C2H5ClN6PbS (P21/c): calculated and measured properties

Volume
- calculated, r2SCAN+rVV10: 11.98 Å³/atom
- experiment: 12.27 Å³/atom (296 K, diffraction)